DFT results

We ran r²SCAN on V2Co2B6H in Amm2 and found that its volume is 7 Å³/atom.
We ran r²SCAN on Cs2TiO3 in Cmcm and found that its volume is 23 Å³/atom.
When Si: silicon with 3 B and 1 Ga added, and 3 Si removed, in charge state −1, structure 927dc1 is calculated with our DFT code (PBEsol), the ΔE vs. initial structure is 0.01 eV.
We ran r2SCAN+rVV10 on LiPdTe(111) in F-43m and found that its γ_surf is 0.8 J m⁻².
When HfW2Au(001) in P4/nmm is calculated with r2SCAN+rVV10, the workfunction is 4.9 eV.
When ZnInAlO4 in P2/m is calculated with r²SCAN, the enthalpy of formation is -2.3 eV/atom.
We ran VASP (PBEsol with hybrid band edges) on a solid solution of 5 mol% AlAs in GaAs, Mg-doped at a level of 10^16.8 cm⁻³, grown under hydrogen (10^−0.5 bar, 550 °C, anion share 0.65) and thermally annealed at 550 °C (remark: in holes, at the solubility limit) and found that its log10 doping limit (cm⁻³) is 17.65.
We ran r2SCAN+rVV10 on K2ZnH4 in P21/m (without spin polarization) and found that its calculated smallest direct band-gap energy Eg,dir is 4.54 eV.
When BaYSi4N7 in P63mc is calculated with r²SCAN, the volume is 12 Å³/atom. When it is measured, the volume is 11.84 Å³/atom (diffraction).
When the (001) surface of ThRu2P2 in I4/mmm is calculated with r2SCAN+rVV10, the γ_surf is 1.6 J m⁻².
When the (100) surface of La3ThN4 in Pm-3m is calculated with GGA-PBE, the γ_surf is 0.6 J m⁻².
We ran HSE06+D3 on ThNBr in P4/nmm and found that its magnetic moment is 0.0 μB/atom.
When Heusler Co2FeGe(210) is calculated with learned potential, on a structure that it relaxed and DFT didn't, the hydrogen adatom adsorption energy Ead predicted by an ML potential on its own relaxed structure is -0.80 eV, the nitrogen adatom adsorption energy Ead predicted by an ML potential on its own relaxed structure is -0.80 eV and the difference in adsorption energies Ead(H) − Ead(N) predicted by an ML potential on its own relaxed structures is 0.00 eV.
We ran GGA-PBE on CaPb3(111) in Pm-3m and found that its γ_surf is 0.4 J m⁻².
When K2ZnP2O7 in C2 is calculated with r²SCAN, the enthalpy of formation is -2.3 eV/atom.
When the (100) surface of rock-salt ScSb in Fm-3m is calculated with GGA-PBE, the γ_surf is 0.5 J m⁻².
When Y2O2(CO3) in Cm is calculated with r²SCAN, the magnetic moment is 0.0 μB/atom.
When calcite LuBO3(10-14) is calculated with r2SCAN+rVV10, the valence band maximum below the vacuum level is 6.5 eV.
We ran r2SCAN+D4 on rhombohedral YOCl and found that its magnetic moment is 0.0 μB/atom.
We ran r²SCAN on LuFe4Ge2 in Pnnm and found that its largest atom-resolved magnetic moment is 2.64 μB, its saturation magnetization is 1.09 T, its magnitude of the spin polarization at the Fermi level is 9 % and its energy of the lowest non-ferromagnetic order relative to the ferromagnetic state is 21 meV per magnetic atom. When LuFe4Ge2 (Pnnm) is measured, the ordered moment is 0.44 μB (orthorhombic low-temperature phase, powder, for Fe, neutron diffraction).
When PbFCl-type LaSeF in P4/nmm is calculated with r2SCAN+rVV10, the magnetic moment is 0.0 μB/atom.
When YbPtGe(100) in Pnma is calculated with r2SCAN+rVV10, the γ_surf is 1.6 J m⁻².
We ran r2SCAN, against HSE06's band edges on phosphorus substituting for sulfur in Cu2BeS2 in P41212 and found that its EC − ED is 1.40 eV, its dopant's acceptor transition level relative to the VBM is 1.16 eV and its depth of the deepest CTL from the closest band edge is 0.91 eV.
When In3SnCl5 in Pc is calculated with r2SCAN+rVV10, the volume is 30 Å³/atom.